Calculated properties

At the GGA-PBEsol level, SrCaNiZn (R3m) shows a wavenumber of the lowest-lying optical phonon at the Brillouin zone centre (negative if imaginary) of 84.16 1/cm.

According to HSE06, Cu substituting for Pd (Cu_{Pd}) (5-fold site) in LaPd2SbP (Cmme) (sublattice concentration 1/12) has a D(E) averaged from about 0.4 eV below to about 0.4 eV above EF of 0.296 states/eV per atom.

At the r²SCAN level, the (110) surface of TiAu2Al (Fm-3m) (4.5 Å film) shows a workfunction of 4.43 eV.

At the AM05 level, the (11-20) surface of MgCdSTe (R3m) (8.6 Å film) shows a calculated minimum vertical band gap of 1.917 eV.

According to LDA, a neutral Ga vacancy in ScHfPd4Ga2 (P-6m2) (32-atom cell, from the pure elements) (remark: doubtful: it includes the strain energy of another functional's geometry) has a defect formation enthalpy ΔHf of 2.68 eV.

At the r2SCAN+D3(BJ) level, a two-dimensional crystal of HfPt2S6 (R-3) (3-layer) shows an EA of 4.78 eV.

According to optB88-vdW, IrIn2 (Fm-3m) has a D(E) averaged from about 0.4 eV below to about 0.4 eV above EF of 0.459 states/eV per atom.

In the lab, LaSO (Cmce) shows a volume of 19.43 Å³/atom (diffraction). According to r²SCAN, LaSO (Cmce) has a volume per atom of 19.5 Å³/atom.

At the GGA-PBEsol level, Hf2MoSi2 (P4/mbm) shows a B0 of 184 GPa.

At the r²SCAN level, Bi substituting for Sn in SnSiC2 (R3m) (1 in 7) shows a D(E) averaged from about 0.4 eV below to about 0.4 eV above EF of 0.116 states/eV per atom.

According to MS-PBEl, ScCu3Ag2 (R3m) (remark: doubtful: it includes the strain energy of another functional's geometry) has an enthalpy of mixing ΔH_mix from the F-43m end members ScCu5 and ScAg5 of -26.43 meV per atom.

At the GGA-PBEsol level, NiGeP3 (Cc) shows a B0 of 117 GPa.

According to HSE06, the (10-10) D019 MoIr3 surface (9.5 Å thick film) has a workfunction of 4.97 eV.

At the PBEsol+SOC level, perovskite GdInO3 (remark: doubtful) shows a largest local spin magnetic moment μ_spin of 6.743 Bohr magnetons and a largest magnitude of the atomic orbital moment μL of 0.018 Bohr magnetons.

At the PET-OMAD-S (machine-learned potential) level, the (11-20) RhAl3 surface (P63/mmc) (4.3 Å thick film) shows a specific surface energy of 1.41 J/m².

At the r²SCAN level, a neutral Ba vacancy (V_{Ba}) in BaIr (P63/mmc) (32 atoms per supercell) shows a mean radial shift ⟨Δr⟩ of the defect's first neighbours (negative if inward) of 0.119 Å and a largest displacement magnitude among host-lattice atoms of 0.275 Å.

According to HSE06, Ba2AuP (R3m) has a volume per atom of 37.6 Å³/atom.

According to r²SCAN, a neutral Zn vacancy (next to 1 S, 1 Se and 2 Te) in Zn6S3Se2Te (Cm) (36-atom cell, from the pure elements) has a defect formation enthalpy ΔHf of 2.38 eV.

At the PET-MAD-S 1.6 (machine-learned potential) level, neutral antisite Ti on the Au sublattice (Ti_{Au}) in Ti4AuAg (P4/mmm) (relative to the pure elements, supercell of 24 atoms) shows a defect formation enthalpy ΔHf of 1.50 eV.

According to GGA-PBEsol, Gd substituting for La (Gd_{La}) in Na2LaO6I (R-3) (sublattice concentration 1/7) has a net spin magnetic moment per cell of 7 Bohr magnetons and a largest local spin magnetic moment μ_spin of 6.845 Bohr magnetons.

According to optB88-vdW, Sr8MgIn2 (Immm) (remark: doubtful: it includes the strain energy of another functional's geometry) has a formation energy from the elements of -0.18 eV/atom.

At the r2SCAN+D4 level, a two-dimensional crystal of In3SeF7 (P3m1) (1 monolayer) (remark: doubtful) shows an EA of 4.29 eV.

At the HSE06 level, Mg substituting for Si (Mg_{Si}) in ThSi2-type YSi2 (sublattice concentration 1/20) shows a D(E) averaged from about 0.4 eV below to about 0.4 eV above EF of 0.344 states/eV per atom.

At the LDA level, a neutral S-on-Mo antisite (next to 1 S, 1 Se and 4 Te) in Mo2SSeTe2 (Pm) (36-atom cell) shows a net spin magnetic moment per cell of 0.000 Bohr magnetons and a largest local spin magnetic moment μ_spin of 0.000 Bohr magnetons.

According to r²SCAN, BaAg2In2 (P4/nmm) has a volume per atom of 27.0 Å³/atom.

According to HSE06, Ti4Mn4Co4SnGe3 (P-43m) has an enthalpy of mixing ΔH_mix from the F-43m end members TiMnCoGe and TiMnCoSn of 17.13 meV per atom.

At the HSE06 level, the (110) NaCaCoH6 surface (F-43m) (7.3 Å thick film) shows a calculated minimum vertical band gap of 4.394 eV.

At the HSE06 level, Gd2YZn6Al6 (Fmmm) shows a volume per atom of 18.7 Å³/atom.

At the LDA level, Ca substituting for Mg (Ca_{Mg}) in MgY3O (R-3m) (sublattice concentration 1/7) (remark: doubtful: it includes the strain energy of another functional's geometry) shows an energy of substitution of 1.72 eV.

According to HSE06, the (100) KMnCl3 surface (P4/mbm) (10.3 Å thick film) (remark: not the ground state) has an EA of 2.69 eV.

At the r2SCAN+D3(BJ) level, Sn substituting for Al in CaScAu4Al2 (R-3m) (1 in 8) shows a D(E) averaged from about 0.4 eV below to about 0.4 eV above EF of 0.369 states/eV per atom.

According to GGA-PBEsol, O substituting for N (O_{N}) (site 1 of 3) in Nb3WCN3 (P3m1) (sublattice concentration 1/12) has an energy of substitution of -1.34 eV.